We ran r2SCAN on orthorhombic MnCuP (Pnma, No. 62) and found that its density is 6.15 g/cm³, its cohesive energy is 3.88 eV/atom and its states at Fermi level is 0.02 per eV per atom.
When Rb2MnI4 (P21/m) is calculated with r2SCAN+rVV10, the magnetic moment is 0.00 μB/atom.
We ran PBE on LiScO2 (I41/amd) and found that its computed least direct gap is 4.00 eV.
We ran PBEsol+DMFT at 600 K with a fixed double counting, paramagnetic on orthorhombic ZrVAs (Pnma, No. 62) (double counting: fixed, kelvin: 600) and found that its paramagnet's gap by DMFT is 0.0 eV, its mass enhancement by DMFT is 1.2, its electronic heat capacity coefficient γ by DMFT, per formula unit is 5.2 mJ/(mol K²), its paramagnet's largest lasting local moment along one axis by DMFT is 0.2 μB and its largest instantaneous local moment along one axis by DMFT is 1.87 μB.
We ran r2SCAN+rVV10 on sarcopside-type nickel phosphate (P21/c, No. 14) and found that its volume is 10.4 Å³/atom. As measured, it has a volume of 10.65 Å³/atom (diffraction).
When L12 CoPt3 is calculated with r2SCAN, the bulk modulus is 244 GPa.
When hexagonal YNi (P63/mmc, No. 194) is calculated with PBE, the volume is 21.0 Å³/atom. Experiment gives YNi (Pnma) a volume of 20.34 Å³/atom (diffraction).
We ran r2SCAN on tetragonal Ba3In2O5Cl2 (I4/mmm, No. 139) and found that its share of O p in the valence edge is 92 %.
When monoclinic Mg2In2Se5 (C2, No. 5) is calculated with r2SCAN, the formation energy is -1.03 eV/atom.
When BaB4O7 (C2) is calculated with G0W0 with the Bethe-Salpeter equation (from r2SCAN), the energy of the lowest direct exciton by G0W0 and the Bethe-Salpeter equation is 9.12 eV and the computed binding energy of the exciton that the optical gap counts is 0.95 eV.
We ran r2SCAN+U on Li3VO4 (Imma) (no spin) and found that its computed least direct gap is 4.24 eV. Experimentally, Li3VO4 (Pmn21) has an optical gap of 3.87 eV (single crystal, UV-visible transmission edge).
We ran r2SCAN0 on LiMgPO4 (Pnma) and found that its magnetic moment is 0.00 μB/atom.
When Na3Fe2N4 (P-1) is calculated with r2SCAN, the volume is 12.9 Å³/atom.
When NaErCl4 (P2/c) is calculated with HSE06 (remark: 4f levels left out), the computed band gap is 6.33 eV.
We ran r2SCAN+rVV10 on orthorhombic CaPtGa (Pnma, No. 62) and found that its volume is 19.5 Å³/atom. When it is measured, the volume is 20.14 Å³/atom (diffraction).
We ran PBE on Ca3Bi (Pm-3m) and found that its formation energy is -0.47 eV/atom.
When matlockite-type gadolinium oxychloride is calculated with r2SCAN+rVV10, the formation energy is -3.47 eV/atom. When it is measured, the formation enthalpy is -983.7 kJ/mol (tetragonal, 298 K).
When rhombohedral K3Au3As2 (R-3m, No. 166) is calculated with r2SCAN+rVV10, the formation energy is -0.54 eV/atom.
When tetragonal LiBaSF (P4/nmm, No. 129) (gap: HSE06) is calculated with the Bethe-Salpeter equation (on r2SCAN's bands), the binding energy of the lowest singlet exciton by the Bethe-Salpeter equation is 0.631 eV, the height of the first bright exciton above the lowest singlet is 213 meV, the total oscillator strength of the first bright exciton is 1.05 per nm³, the best-polarised oscillator strength of the first bright exciton is 1.6 per nm³ and the height of the lowest singlet exciton above the lowest triplet is 77.2 meV.
When tetragonal LaRhSi3 (I4mm, No. 107) is calculated with r2SCAN, the volume is 18.0 Å³/atom.
We ran r2SCAN on orthorhombic SrGeN2 (Pna21, No. 33) and found that its volume is 14.8 Å³/atom.
When tetragonal NdMn2Si2 (I4/mmm, No. 139) is calculated with PBE (remark: 4f moments left out), the largest atomic moment is 1.93 μB, the magnetisation is 0.00 T, the size of the spin polarisation at Fermi level is 0.0 % and the lead of parallel spins over the best other order is -12 meV per magnetic atom. As measured, it has an ordered moment of 2.83 μB (for Nd, 1.6 K, neutron diffraction) and a saturation moment per atom of 1.03 μB (ThCr2Si2 type, powder, 4.2 K, at 20 kOe, Faraday method).
When trigonal MgMn5Te8 (P-3m1, No. 164) is calculated with r2SCAN+rVV10, the formation energy is -0.47 eV/atom.
When CdCO3 (R32) is calculated with r2SCAN, the density is 4.90 g/cm³, the energy above competing phases is 30 meV/atom and the cohesive energy is 4.92 eV/atom. In the lab, CdCO3 (otavite, R-3c) shows a density of 5.03 g/cm³.